formula & space group & system & theory & remark & volume [Å³/atom] & experiment \\
\hline
TiO2(B) & C2/m & -1.5% biaxial strain in the (001) plane & PBEsol & - & 11.6 & unstrained TiO2 (P42/mnm): volume 10.41 Å³/atom (diffraction) \\
CdHgZn2S4 & P3m1 & P3m1 order with 40% unlike pairs & r²SCAN & - & 22.5 & - \\
GaAl7As4Sb4 & Cm & - & PBEsol & - & 25.9 & - \\
ordered MoS$_{1.5}$Te$_{0.5}$ & Imm2 & biaxially strained by +1.5% in the (010) plane & MACE-MPA-0+D3(BJ) (machine-learned potential) & - & 19.9 & - \\
Mg$_{4}$S$_{2}$SeTe & P3m1 & - & PBE & - & 26.6 & - \\
Ba4BiSb & I4mm & -1.6% biaxial strain in the (001) plane & PET-MAD-S 1.6 (machine-learned potential) & - & 42.6 & - \\
α-Ti & P63/mmc & - & GFN1-xTB (tight binding) & - & 18.3 & volume 17.66 Å³/atom (diffraction) \\
titanium tantalum carbide (TiTaC$_{2}$) & R$\bar{3}$m & - & revPBE & - & 10.8 & - \\
PbHfO$_{3}$ (lead hafnate) & I4/m & - & SevenNet-0 (machine-learned potential) & - & 17.7 & PbHfO3 (Pbam): volume 14.12 Å³/atom (diffraction) \\
TaHf$_{3}$Se$_{2}$Te$_{6}$ & P3m1 & - & rev-vdW-DF2 & - & 28.0 & - \\
SiO$_{2}$ (silica) & I4/mmm & biaxially strained by +0.5% in the (001) plane & r²SCAN & - & 17.5 & unstrained SiO2 (P3121): volume 12.58 Å³/atom (diffraction) \\
Ta5VN6 & Cm & - & PET-OMAD-S (machine-learned potential) & - & 10.9 & - \\
MgCr$_{2}$O$_{4}$ (magnesium chromite) & Fd$\bar{3}$m & - & rigid-ion Morse (force field) & not the ground state & 10.6 & volume 10.33 Å³/atom (diffraction) \\
cesium sodium aluminum fluoride (Cs$_{2}$NaAlF$_{6}$) & Fm$\bar{3}$m & - & LDA & - & 14.7 & Cs2NaAlF6 (R-3m): volume 16.42 Å³/atom (diffraction) \\
L11 NiCu & - & - & PET-MAD-S 1.6 (machine-learned potential) & - & 10.8 & - \\
SnScSbS$_{4}$ & I$\bar{4}$m2 & - & PBE & - & 23.9 & - \\
BaCu$_{2}$PAs & P4mm & - & PET-OMAD-S (machine-learned potential) & - & 23.2 & - \\
antifluorite magnesium germanide & Fm$\bar{3}$m & - & MACE-MPA-0 (machine-learned potential) & - & 21.7 & - \\
ordered Ge$_{0.5}$Si$_{0.5}$O$_{2}$ & P6$_{3}$mc & - & PBEsol & - & 18.9 & - \\
niobium zirconium silicide (NbZr$_{3}$Si$_{4}$) & Pmmm & - & PET-OMat-S (machine-learned potential) & - & 17.6 & - \\
ScPb2BiO6 & Amm2 & - & r²SCAN & - & 14.6 & - \\
ordered Sn$_{0.5}$Ge$_{0.5}$ & Imm2 & - & GFN1-xTB (tight binding) & - & 28.2 & - \\
Ga5AlN6 & R3 & +1% uniaxial strain along [0001] & PET-OMat-S (machine-learned potential) & - & 11.6 & - \\
barium zirconium titanium oxide (Ba$_{3}$ZrTi$_{2}$O$_{9}$) & Cmm2 & biaxially strained by -0.8% in the (100) plane & PBEsol & - & 13.4 & - \\
lanthanum bismuth aluminum oxide (LaBiAl$_{2}$O$_{6}$) & R32 & - & PBE & - & 11.1 & - \\
titanium vanadium oxide (TiVO$_{3}$) & R3c & biaxially strained by -2% in the (10$\bar{1}$0) plane & r²SCAN & - & 10.1 & - \\
Fe$_{3}$C$_{2}$Ge & P6$_{3}$/mmc & - & PET-OMat-S (machine-learned potential) & - & 9.8 & - \\
Ni$_{3}$Cu$_{3}$Al$_{2}$ intermetallic & P$\bar{4}$m2 & biaxially strained by -0.5% in the (110) plane & PET-OMat-S (machine-learned potential) & - & 11.7 & - \\
HfTi$_{7}$Si$_{7}$Ge & Pm & at 4.5 GPa & PET-OMat-S (machine-learned potential) & - & 14.9 & - \\
Hg5S4Se & I-4m2 & - & Stillinger-Weber (force field) & - & 25.7 & - \\
B2 YZn & - & - & PBEsol & - & 21.8 & volume 22.90 Å³/atom (diffraction) \\
Pb$_{3}$SiSe & P3m1 & - & PET-OMat-S (machine-learned potential) & - & 31.0 & - \\